DFT results

We ran MS-B86bl on AsTaY in #139 (+0.75% biaxial strain in the (001) plane) and found that its V/N is 20.5 Å^3/atom.
We ran CHGNet 0.3.0 (machine-learned potential) on Ir3NiRu2Sc6 in #12 (+2% uniaxial strain along [010]) and found that its V/N is 16.7 Å^3/atom.
We ran hybrid DFT (HSE06) on Ge3LaNi in #42 and found that its V/N is 18.7 Å^3/atom.
We ran WC on C3HfSn2 in #156 and found that its V/N is 16.0 Å^3/atom.
We ran r2SCAN+D3(BJ)-ATM on ordered Hf0.25Zr0.75O2 in #21 and found that its V/N is 14.2 Å^3/atom.
We ran DFT (LDA) on As2GaIn3PSb in #6 and found that its V/N is 27.0 Å^3/atom.
We ran hybrid DFT (HSE06) on AuBiPb in #216 and found that its V/N is 28.5 Å^3/atom.
When Ni5Pd in #187 is calculated with EAM (force field), the V/N is 11.8 Å^3/atom.
We ran r2SCAN+D3(BJ) on AsIn4N2P in #121 and found that its V/N is 20.5 Å^3/atom.
When Hf2Se6Sn in #164 (+1.5% biaxial strain in the (0001) plane) is calculated with HSE06+D3, the V/N is 26.5 Å^3/atom.
We ran DFT-PBEsol on Al4As2InN3 in #119 and found that its V/N is 15.1 Å^3/atom.
We ran r2SCAN+rVV10 on CuF6PdRb2 in #225 and found that its V/N is 14.4 Å^3/atom.
In experiments on GeO2 (P42/mnm), the volume is 9.21 Å³/atom (diffraction). When GeO2 in #205 is calculated with SCAN+rVV10, the V/N is 8.6 Å^3/atom.
We ran DFT-PBEsol on CdHg4STe4 in #44 and found that its V/N is 32.4 Å^3/atom.
We ran DFT-PBEsol on NiO3Sn in #148 and found that its V/N is 11.0 Å^3/atom.
Measurements on unstrained NOTa (C2/m) find a volume of 13.51 Å³/atom (diffraction). When NOTa in #12 (-2.4% biaxial strain in the (001) plane) is calculated with r2SCAN+D3(BJ), the V/N is 12.9 Å^3/atom.
We ran PET-OMat-S (machine-learned potential) on B2O4Zn in #15 and found that its V/N is 8.5 Å^3/atom.
We ran GFN1-xTB (tight binding) on Bi4Te3 in #166 and found that its V/N is 31.4 Å^3/atom.
We ran r2SCAN+D3(BJ) on GaPSe4 in #112 (at 0.5 GPa) and found that its V/N is 26.9 Å^3/atom.
When PdAu2Sn4 in R-3m is calculated with optB88-vdW, the V/N is 24.8 Å^3/atom.
Experiment gives unstrained H2La (Fm-3m) a volume of 15.17 Å³/atom (diffraction). We ran MS-PBEl on fluorite-type H2La in #225 (+1% biaxial strain in the (110) plane) and found that its V/N is 15.4 Å^3/atom.
When BiLu2O6Sb in #146 is calculated with DFT (r2SCAN), the V/N is 16.7 Å^3/atom.
We ran hybrid DFT (HSE06) on HIrS2 in #156 and found that its V/N is 16.2 Å^3/atom.
We ran PET-OMat-S (machine-learned potential) on Ag5Cu in #123 and found that its V/N is 16.8 Å^3/atom.
As measured, GaMg (I41/a) has a volume of 19.16 Å³/atom (diffraction). When GaMg in #221 is calculated with optB86b-vdW, the V/N is 19.0 Å^3/atom.
We ran DFT-PBEsol on Cs2H2SeTe in #1 and found that its V/N is 35.3 Å^3/atom.
We ran MACE-MPA-0 (machine-learned potential) on ordered Mg0.25Cd0.75Te in #156 (-1% uniaxial strain along [1-100]) and found that its V/N is 36.2 Å^3/atom.
When PbS2Sn in #11 is calculated with DFT (LDA), the V/N is 23.4 Å^3/atom.
We ran EAM (force field) on Au2Pd3Ti in #65 and found that its V/N is 16.2 Å^3/atom.
When H2NaPtRb in #160 is calculated with DFT (r2SCAN), the V/N is 24.9 Å^3/atom.
In experiments on NNaO3 (R-3c), the volume is 12.48 Å³/atom (293 K, diffraction). We ran MACE-MPA-0 (machine-learned potential) on NNaO3 in #59 and found that its V/N is 13.4 Å^3/atom.
We ran HISS on CoIrMnSi in #216 (at 12 GPa) and found that its V/N is 11.9 Å^3/atom.